DFT results

TiGa₂(001) surface (No. 141), 12.1 Å thick layer / DFT-r2SCAN / density of states within about 0.2 eV of the Fermi level: 0.388 states/eV per atom
Mo2STe3 (P-6m2), Nb substituting for Mo (site 1 of 3), 1 in 12 / rVV10 (remark: doubtful) / net spin moment of the cell: 0.196 μB / largest spin moment on one atom: 0.062 μB
TaNb2WSe8 (Imm2), neutral W-on-Nb antisite, 24-atom cell, from the pure elements / HSE06+D3(BJ) (remark: doubtful: it includes the strain energy of another functional's geometry) / defect formation energy: 1.04 eV
HfSeTe(001) surface (No. 216), 10.9 Å thick layer / HISS / theoretical band gap: 0.80 eV
TiCu₂Al₄ (No. 160), Zr substitutional on Ti (ZrTi), 1/4 substitution / HISS / density of states within about 0.4 eV of the Fermi level: 0.360 states/eV per atom
WMoSeTe₃ (No. 25), neutral vacant W site (VW) (next to 2 Se and 4 Te), 24-atom host supercell / rev-vdW-DF2 / theoretical gap between filled and empty levels: 0.016 eV
SrCa₅Se₆(010) surface (No. 12), 12.6 Å thick layer / DFT-PBEsol / ionization potential: 4.44 eV
Ca₂Pt₂In (No. 15) / DFT (LDA) / density of states within about 0.4 eV of the Fermi level: 0.393 states/eV per atom
AgSe₂O₅ (No. 2), neutral vacant O site (VO) (site 5 of 5), 32-atom host supercell / optB88-vdW+U / net spin moment of the cell: 0.001 μB / largest spin moment on one atom: 0.001 μB
Yb₂CdS₄ (No. 141), Ag substitutional on Cd (AgCd), 1/4 substitution / DFT-r2SCAN / substitution energy: 2.04 eV
Sc₃Cu₂Zn (No. 123), Hg substitutional on Zn (HgZn), 1/4 substitution / v2-sregTM / density of states within about 0.4 eV of the Fermi level: 0.800 states/eV per atom
MnRhNiGa (No. 216) / DFT-HSE06 / density of states within about 0.2 eV of the Fermi level: 0.188 states/eV per atom / spin polarisation near the Fermi level: 56.34 % / largest spin moment on one atom: 4.084 μB
scheelite-type CaMoO4 (I41/a), (101) surface, 4.7 Å film / vdW-DF2 (remark: doubtful: it includes the strain energy of another functional's geometry) / surface energy: 0.52 J/m²
Pb5SnS5Se (P3m1), Cl substituting for Se, 1 in 4 / DFT-PBEsol (remark: doubtful) / substitution energy: -0.48 eV
yttrium tantalate(110) surface (No. 109), 12.2 Å thick layer / GW (G0W0@PBEsol) / theoretical band gap: 5.65 eV [measured: YTaO4 (P2/c): optical gap 5.1 eV (at an unstated temperature, from absorption and luminescence, on a powder)]
Au₃InAl(010) surface (No. 11), 4.3 Å thick layer / v2-sregTM / density of states within about 0.2 eV of the Fermi level: 0.474 states/eV per atom